Computed values

r2SCAN predicts that YAu4Ag2 (I4/mmm, no. 139) ((001)-plane biaxial strain: +2%) has a volume of 19.8 Å3/atom.
rev-vdW-DF2 predicts that GeTeS4 (P2/m) has a volume of 22.1 Å3/atom.
PBEsol gives Fe5Ni4Si3 (Imm2, no. 44) (Imm2 configuration, 83% heteroatomic pairs) a formation energy from the elements of -0.31 eV per atom.
PBEsol gives Th3P4-type Hf3N4 ((110)-plane biaxial strain: +3%) a strain energy Es of 25.01 meV per atom and a mean in-plane stress (negative in compression) of 11.39 GPa.
PBEsol gives Ag2SrCaMg2Si2N6 (C2, no. 5) an average electron effective mass of 0.36 m_0.
vdW-DF-cx gives Sc2W2BC2 (P1, no. 1) an electronic density of states near the Fermi level (within about 0.4 eV) of 0.433 states/eV per atom.
r2SCAN predicts that Mn2Al2Si (P-3m1, no. 164) has a bulk modulus K of 117 GPa.
r2SCAN predicts that CsTaAs2O8 (C2/m, no. 12) ((010) biaxial strain, ε∥ = +1%, ε⊥ = 0) has a strain energy Es of 0.176 meV per atom and a mean in-plane stress (negative in compression) of 0.475 GPa.
r2SCAN+rVV10 predicts that Ag7In (Fm-3m, no. 225) has a theoretical electronic band gap of 0.00 eV.
r2SCAN gives CoPtPd5 (R3m, no. 160) a magnetization M of 0.56 Bohr magnetons per atom.
PBEsol predicts that MgSn3S4 (R-3m, no. 166) has a C33 of 96.36 GPa, a C44 of 46.71 GPa, a Poisson's ratio (Voigt–Reuss–Hill average) of 0.292, an isotropic aggregate VP of 4.731 km/s, a transverse acoustic velocity vT in polycrystalline form of 2.564 km/s and an elastic-constant Debye temperature TD of 302.5 K.
r2SCAN gives Al4BP5 (I-4m2, no. 119) a harmonic mean of the directional hole effective masses of 0.373 m_0.
r2SCAN+SOC gives PdHg2Zn2 (R-3m, no. 166) an electronic density of states near the Fermi level (within about 0.2 eV) of 0.262 states/eV per atom.
r2SCAN predicts that AgC2N3 (Pnma, no. 62) ((100)-plane biaxial strain: -2.4%) has a volume of 14.1 Å3/atom. When unstrained AgC2N3 (Pnma) is measured, the volume is 14.53 Å³/atom (diffraction).
r2SCAN+rVV10 predicts that CoI3 (C2/m, no. 12) (uniaxial strain ∥ [010]: +0.8%) has a strain energy Es of 0.315 meV per atom and a tension-positive uniaxial stress of 0.449 GPa.
rev-vdW-DF2 predicts that YHI2 (P63/mmc, no. 194) has a theoretical density of 5.439 g/cm3, an average nearest-neighbor distance of 2.705 Å, a cell parameter a of 3.970 Å, a c-axis length of 15.38 Å and an Y-site bond length averaged over the 3 nearest neighbours of 2.292 Å.
r2SCAN gives Cr3Te4 (R-3, no. 148) a formation energy from the elements of -0.06 eV per atom.
LAK predicts that B2 RuAl (applied [001]–[110] shear of +1.5%) has an electronic density of states near the Fermi level (within about 0.2 eV) of 0.773 states/eV per atom, a Fermi velocity averaged over the Fermi surface of 5.686 10⁵ m/s, a strain energy Es of 1.216 meV per atom and a shearing stress of 1.926 GPa.
PBEsol predicts that V3Ag (Pm-3m, no. 221) has a formation energy from the elements of 0.34 eV per atom.
PBEsol gives GeSi2 (P-3m1, no. 164) ((0001)-plane biaxial strain: +1.2%) a strain energy Es of 3.864 meV per atom and a mean in-plane stress (negative in compression) of 2.434 GPa.
PBEsol gives MgScRhPt (F-43m, no. 216) a volume of 15.7 Å3/atom.
PBEsol gives IrAuF6 (R-3, no. 148) a theoretical density of 7.476 g/cm3, an average nearest-neighbor distance of 1.977 Å, a cell parameter a of 5.094 Å, a c-axis length of 14.92 Å and an Ir-site bond length averaged over the 6 nearest neighbours of 1.932 Å.
PBEsol predicts that MgZnSe2 (R3m) has a formation energy from the elements of -0.93 eV per atom.
PBEsol+DMFT gives Mn3FeCo4 (Pmmm) a theoretical electronic band gap of 0.00 eV.